Computed values

* Zr$_4$Ni$_5$Ag$_3$Sn$_4$ (P$\bar{4}$3m, no. 215): HSE06 hybrid DFT (remark: doubtful: it includes the strain energy of another functional's geometry) formation enthalpy -0.4 eV/atom
* K$_2$TeF$_2$Cl$_4$ (I4/mmm, no. 139): HSE06 hybrid DFT computed smallest direct gap 3.841 eV, hole effective mass m$_h$* harmonically averaged over directions 1.618 mₑ
* MnRh2Ni6 (C2/m): HISS computed band gap 0.0 eV
* SrPtH$_4$ (Immm, no. 71): DFT (PBEsol) volume 12 Å³ per atom
* Ag$_5$NiSn$_2$ (R3m, no. 160): HSE06 hybrid DFT volume 18 Å³ per atom
* Sc$_2$GeS$_4$ (Fd$\bar{3}$m, no. 227): r2SCAN meta-GGA hole effective mass m$_h$* harmonically averaged over directions 0.444 mₑ, Hill-averaged shear modulus G$_H$ 9.16 GPa, Hill Young's modulus E$_H$ 26.20 GPa, C$_{11}$ 80.38 GPa, C$_{12}$ 54.07 GPa
* BiPTe3 (R3m): PET-OMAD-S+D3(BJ) (machine-learned potential) (remark: without LO-TO splitting) highest-frequency Γ mode without LO–TO splitting 254 cm-1
* Y$_4$HfGe$_3$O$_{14}$ (R$\bar{3}$m, no. 166): DFT (PBEsol) formation enthalpy -2.9 eV/atom
* Sn$_4$SiCGe$_4$ (P1, no. 1): r2SCAN meta-GGA (remark: doubtful: the gap is so narrow that the bands may be crossed or inverted) computed smallest direct gap 0.048 eV
* Sr2YSbO6 (P21/c), at 8 GPa: DD-PBE0 computed smallest direct gap 7.042 eV
* TiNi6Ge (P4/mmm): WC formation enthalpy -0.4 eV/atom
* Sc5AsBi4 (Immm): BEEF-vdW (remark: doubtful: it includes the strain energy of another functional's geometry) formation enthalpy -0.7 eV/atom
* AgPbTeF (P4/nmm, no. 129): BEEF-vdW hole effective mass m$_h$* harmonically averaged over directions 0.336 mₑ, Hill-averaged shear modulus G$_H$ 16.52 GPa, Hill Young's modulus E$_H$ 44.18 GPa, C$_{11}$ 75.24 GPa, C$_{12}$ 33.56 GPa
* rock-salt germanium monosulfide: DFT (PBEsol) volume 19 Å³ per atom; vs expt.: GeS (Pnma): volume 20.54 Å³/atom (diffraction)
* EuAuBi (P6$_3$/mmc, no. 194): OFR2 largest on-site spin moment 6.397 Bohr magnetons
* Hg$_2$Zn$_5$S$_5$Se$_2$ (R3m, no. 160), -0.8% biaxial strain in the (0001) plane: Stillinger-Weber (force field) volume 22 Å³ per atom